At the PBEsol level, FeNiHf2O6 (space group R3, No. 146) (+1.5% biaxial strain in the (0001) plane) shows a V/N of 11.4 Å3/atom.
At the TPSS level, ZnPt (space group P213) shows a V/N of 14.5 Å3/atom. In experiments on ZnPt (P4/mmm), the volume is 14.40 Å³/atom (diffraction).
According to RPBE, rutile-type zirconium(IV) oxide (space group P4_2/mnm, No. 136) has a B_0 of 183 GPa. As measured, ZrO2 (phase not stated) has a bulk modulus of 212 GPa.
According to PBEsol, SiC (space group Cm) has a V/N of 10.9 Å3/atom. When SiC (R3m) is measured, the volume is 10.34 Å³/atom (diffraction).
At the PBE level, CoNi4Si10 (space group R-3m) (-3% uniaxial strain along [0001]) shows a mean density of states in a window of roughly ±0.4 eV centred on E_F of 0.242 states/eV per atom, an E_strain of 9.110 meV/atom and a stress along the uniaxial loading direction (positive for tension) of -7.543 GPa.
According to revPBE, MgVPBr (space group P4/mmm) has a largest local magnetic moment (spin contribution) of 2.569 μB.
According to PET-OMat-S (machine-learned potential), Ba2TiSnO6 (space group Fm-3m, No. 225) (at 6 GPa) has a V/N of 13.4 Å3/atom.
According to MACE-MPA-0 (machine-learned potential), AgIn (space group Pm-3m, No. 221) has a formation energy per atom of 0.02 eV/atom.
According to PBEsol, LiRhO2 (space group R-3m, No. 166) has a V/N of 11.6 Å3/atom.
According to PBEsol, Mg2AsI (space group R3m, No. 160) (-3% biaxial strain in the (0001) plane) has a lowest zone-center optical phonon frequency (negative if imaginary) of 33.79 cm^-1.
According to PBE, CoPt3Ge4 (space group Pm) (+2.25% biaxial strain in the (001) plane) (remark: doubtful: the average over energy may be far from the value at the Fermi level itself, and can even change the other way) has a mean density of states in a window of roughly ±0.2 eV centred on E_F of 0.368 states/eV per atom.
At the SevenNet-0 (machine-learned potential) level, GeSi3 (space group P3m1) (-1% biaxial strain in the (10-10) plane) shows an E_strain of 1.948 meV/atom and a direction-averaged in-plane stress σ_ip (positive for tension) of -1.498 GPa.
At the PBEsol level, CdHgSTe (space group P3m1, No. 156) (+2% biaxial strain in the (0001) plane) (remark: without LO-TO splitting) shows a highest optical phonon frequency at Γ of 253 cm^-1.
According to LDA, Re3S4Cl (space group P-1) (-1.5% biaxial strain in the (001) plane) has an average electron effective mass of 2.89 m_e.
At the PBE level, NiZrP2 (space group P4/nmm, No. 129) shows a mean density of states in a window of roughly ±0.2 eV centred on E_F of 0.438 states/eV per atom, a Hill-averaged shear modulus G_H of 79.53 GPa, an aggregate Young's modulus Y (VRH) of 203.5 GPa, a second-order elastic constant C11 of 257.3 GPa, a second-order elastic constant C12 of 93.10 GPa and a second-order elastic constant C13 of 109.5 GPa.
According to HSE06, GaAlN2 (space group P3m1, No. 156) (+0.5% biaxial strain in the (0001) plane) has a theoretical direct band gap of 4.093 eV.
According to r2SCAN, ZrW2N3 (space group C2/m, No. 12) has a mean density of states in a window of roughly ±0.4 eV centred on E_F of 0.484 states/eV per atom.
According to PET-OMat-S (machine-learned potential), Zn5S3Se2 (space group R3m, No. 160) (-2.4% uniaxial strain along [1-100]) has a V/N of 21.3 Å3/atom.
At the PBEsol level, Y3LuO6 (space group R3, No. 146) (remark: doubtful: it includes the strain energy of another functional's geometry) shows a formation energy per atom of -3.63 eV/atom.
According to r2SCAN, Sr2PdO3 (space group Immm, No. 71) (+2% uniaxial strain along [001]) has a theoretical direct band gap of 0.941 eV.
According to r2SCAN, L12 PaIr3 (+2.4% biaxial strain in the (001) plane) has a V/N of 17.2 Å3/atom. When unstrained PaIr3 (Pm-3m) is measured, the volume is 16.57 Å³/atom (diffraction).
According to MACE-MPA-0 (machine-learned potential), SnGe3 (space group P3m1, No. 156) (+4.5% shear strain between [1-100] and [0001]) has an E_strain of 4.683 meV/atom and a shear stress of 1.257 GPa.
At the PBEsol level, BaHfN2 (space group R3m, No. 160) (-1.2% biaxial strain in the (0001) plane) (remark: without LO-TO splitting) shows a highest optical phonon frequency at Γ of 790 cm^-1.
At the PET-OMat-S (machine-learned potential) level, GeSi7 (space group Pm, No. 6) (+4.5% shear strain between [010] and [100]) shows an E_strain of 6.549 meV/atom and a shear stress of 2.224 GPa.
At the SevenNet-0 (machine-learned potential) level, TiMo2NiSi4 (space group Pm, No. 6) (-2% uniaxial strain along [100]) (remark: doubtful: it relaxed to a cell whose proportions differ from the given one's by over 8%) shows a V/N of 13.7 Å3/atom.
At the PBE level, CsY2CAs (space group P4mm) (-1% biaxial strain in the (001) plane) shows a V/N of 34.6 Å3/atom.
According to PBEsol, NbWMo2 (space group Pm) (-1% biaxial strain in the (001) plane) has an a-axis lattice constant of 5.422 Å, a b-axis lattice constant of 4.436 Å, a lattice parameter c of 5.546 Å, a mass per unit volume of 12.36 g/cm3, a mean nearest-neighbour (NN) spacing of 2.703 Å and a minimum first-shell coordination distance d_min of Mo of 2.699 Å.
At the LAK level, ScInN2 (space group P4/mmm, No. 123) (remark: doubtful) shows a harmonic average of the effective mass of holes over crystal directions of 0.557 m_e.
At the PET-OMat-S (machine-learned potential) level, SrCaFeNbO6 (space group F-43m, No. 216) (at 20 GPa) shows a V/N of 11.1 Å3/atom.
At the PBEsol level, ScLaO3 (space group R32, No. 155) shows a theoretical band gap E_g of 3.71 eV. Measurements on ScLaO3 (Pnma) find a band gap of 6.0 eV (onset of optical conductivity).
At the PET-MAD-S 1.6 (machine-learned potential) level, bcc elemental chromium shows a Hill-averaged shear modulus G_H of 123.1 GPa, an aggregate Young's modulus Y (VRH) of 292.6 GPa, a second-order elastic constant C11 of 392.9 GPa, a second-order elastic constant C12 of 38.14 GPa, a second-order elastic constant C44 of 96.09 GPa and a ν_VRH of 0.188. In experiments on it, the shear modulus is 115 GPa (293 K, isotropic aggregate), the Young's modulus is 279.1 GPa (293 K), the C11 is 339.8 GPa (bcc, 298 K), the C12 is 67.8 GPa (single crystal, 293 K), the C44 is 100 GPa (bcc, single crystal, 300 K, adiabatic) and the Poisson's ratio is 0.21 (polycrystal, 295 K).
At the r2SCAN level, Cd5S2Se3 (space group C2/m, No. 12) (+2.25% shear strain between [100] and [010]) shows a mean nearest-neighbour (NN) spacing of 2.735 Å, a minimum first-shell coordination distance d_min of S of 2.697 Å and a distance from S to its farthest first-shell neighbor of 2.842 Å.